First-principles data

orthorhombic HfN4Nb3 (Pmmm) / r2SCAN meta-GGA / volume 10.9 Å³ per atom
tetragonal AuNaORb2 (P4/mmm) / r2SCAN meta-GGA / volume 28.6 Å³ per atom
monoclinic K2Pb2Se3 (C2/m) / BLYP / volume 40.9 Å³ per atom
cubic ClK2O6Y (Fm-3m) / r2SCAN meta-GGA / volume 12.0 Å³ per atom
stannite BeCu2Se4Sn (I-42m) / HSE06 hybrid DFT / volume 21.7 Å³ per atom
trigonal C4MoSi2Ti (P3m1), P = 16 GPa / HSE06 hybrid DFT / volume 10.8 Å³ per atom
orthorhombic Bi2O2Se (Immm) / r2SCAN+D4 / volume 22.4 Å³ per atom; vs experiment: Bi2O2Se (I4/mmm): volume 18.49 Å³/atom (diffraction)
K3Ag3Bi2 (R-3m) / DFT (PBEsol) / volume 30.8 Å³ per atom
tetragonal In2SbTe (P4/mmm) / TM / volume 28.0 Å³ per atom
orthorhombic HfNb5 (Cmmm), P = 7.5 GPa / r2SCAN meta-GGA / volume 17.9 Å³ per atom
hexagonal Ag2CaGa3 (P6/mmm) / DFT (PBEsol) / volume 18.8 Å³ per atom
tetragonal PSb3Si4Ta2V2 (I4mm) / DFT (PBEsol) / volume 16.3 Å³ per atom